Simulation summary

When RbRhSe2 (R3m) is calculated with GGA-PBEsol, the lowest optical phonon at the zone centre (negative if imaginary) is 74.00 cm⁻¹. When the Ti-Ta-Nb compound TiTa2Nb3 (No. 123) (lattice parameters set to TiTa2Mo3 values) is calculated with GGA-PBEsol, the density of states within about 0.2 eV of the Fermi level is 1.481 states/eV per atom. We ran HSE06 on BaCa2SeO6 (No. 148) (ε_biax = -2% in the (0001) plane) and found that its volume is 13.8 Å³ per atom. We ran r²SCAN on VTiCN (No. 109) and found that its volume is 9.3 Å³ per atom. We ran PBEsol+SOC on the Pd-Cu-Zn compound Pd3CuZn2 (No. 123) and found that its density of states within about 0.4 eV of the Fermi level is 0.283 states/eV per atom. When ordered Cd0.8Hg0.2Te (No. 119) is calculated with Stillinger-Weber (force field), the shear modulus (Hill average) is 18.74 GPa, the Young's modulus (Hill average) is 49.02 GPa, the elastic constant C11 is 69.75 GPa, the elastic constant C12 is 25.09 GPa, the elastic constant C13 is 32.87 GPa and the elastic constant C33 is 61.87 GPa. We ran SCAN on Nb2VB4 (niobium vanadium boride) (No. 71) and found that its density of states within about 0.2 eV of the Fermi level is 0.355 states/eV per atom. We ran r²SCANh on gray selenium (+2% uniaxial deformation along [0001]) and found that its calculated smallest direct gap is 1.479 eV. When unstrained Se (P3221) is measured, the smallest direct gap is 1.95 eV (at an unstated temperature). We ran SCAN+rVV10 on MgSc2O4 (magnesium scandium oxide) (No. 160) and found that its hole mass (harmonic mean over directions) is 2.649 m_e. When Rb2Na2MgZn3As4 (No. 42) is calculated with GGA-PBEsol, the volume is 24.5 Å³ per atom. We ran r²SCAN+D3(BJ) on Sc3TaO (scandium tantalum oxide) (No. 221) and found that its formation energy is -1.14 eV per atom. We ran r²SCAN on CsOsF6 (R-3m) and found that its lowest optical phonon at the zone centre (negative if imaginary) is -40.11 cm⁻¹. We ran GGA-PBEsol on the Ag-Cu-Sn compound AgCuSn (No. 107) and found that its volume is 17.3 Å³ per atom. When BaSr2Hf3O9 (barium strontium hafnium oxide) (No. 123) is calculated with HSE06, the lattice constant a is 4.138 Å, the lattice constant c is 12.41 Å, the density is 7.752 g/cm³ and the mean distance to the nearest neighbour is 2.232 Å. When SrCu4P2 (R-3m) is calculated with TM, the density of states within about 0.2 eV of the Fermi level is 0.240 states/eV per atom. We ran rMGGAC on CaMgAsN3 (No. 4) and found that its calculated band gap is 3.67 eV. We ran PBEsol+DMFT on the Ni-Cu-Ga compound Ni3Cu2Ga (No. 10) and found that its calculated band gap is 0.00 eV. When K3In2Cl5 (potassium indium chloride) (No. 139) is calculated with r²SCAN, the hole mass (harmonic mean over directions) is 0.505 m_e. When InAl3P2Bi2 (No. 35) is calculated with r²SCAN, the formation energy is -0.22 eV per atom. When CaSnAs2O8 (No. 12) is calculated with GGA-PBEsol (remark: without LO-TO splitting), the highest zone-center phonon is 918 cm⁻¹. We ran r²SCAN+SOC on CdSe (cadmium selenide) (No. 160) and found that its calculated smallest direct gap is 0.976 eV. When CdSe (P63mc) is measured, the band gap is 1.73 eV (bulk). When Co2PtPdSi2 (cobalt platinum palladium silicide) (No. 99) (+2.25% uniaxial deformation along [110]) is calculated with PET-OMat-S (machine-learned potential), the energy relative to the unstrained cell is 3.838 meV/atom and the uniaxial stress, positive in tension is 4.199 GPa. We ran HSE06 on the Co-Fe-Pd compound Co2FePd5 (No. 139) and found that its density of states within about 0.2 eV of the Fermi level is 0.251 states/eV per atom, its spin polarisation near the Fermi level is -51.35 % and its largest spin moment on one atom is 3.857 μB. When Ag3AuSe2 (silver gold selenide) (No. 155) is calculated with PET-OMAD-S+D3(BJ) (machine-learned potential), the lowest optical phonon at the zone centre (negative if imaginary) is -34.58 cm⁻¹. When Ge4SSeTe2 (No. 160) (under biaxial strain of -1.5% in the (0001) plane, other dimensions fixed) is calculated with PET-OMat-S (machine-learned potential) (remark: without LO-TO splitting), the highest zone-center phonon is 239 cm⁻¹. We ran SevenNet-0 (machine-learned potential) on BaGe2Sn3 (No. 191) and found that its formation energy is -0.26 eV per atom. We ran MS-B86bl on Ag2HgSiSTe3 (No. 8) and found that its calculated band gap is 0.49 eV. We ran HSE06 on BaTiAsPS8 (P3) and found that its calculated band gap is 1.48 eV. We ran HSE06 on HfMoZrCN2 (No. 63) (P = 8 GPa) and found that its density of states within about 0.4 eV of the Fermi level is 0.437 states/eV per atom. We ran HSE06 on α-B (R-3m) and found that its calculated smallest direct gap is 2.495 eV. Measurements on B (amorphous) find a smallest direct gap of 2.08 eV (298 K, onset of direct absorption, tentative assignment, 0.37 um film, optical absorption). We ran HSE06 on MgPbSe2 (magnesium lead selenide) (No. 164) and found that its calculated smallest direct gap is 1.379 eV and its hole mass (harmonic mean over directions) is 0.274 m_e. We ran PET-MAD-S 1.6 (machine-learned potential) on ordered Hg0.5Zn0.5S (No. 33) (ε_biax = -1% in the (001) plane) (remark: without LO-TO splitting) and found that its highest zone-center phonon is 322 cm⁻¹.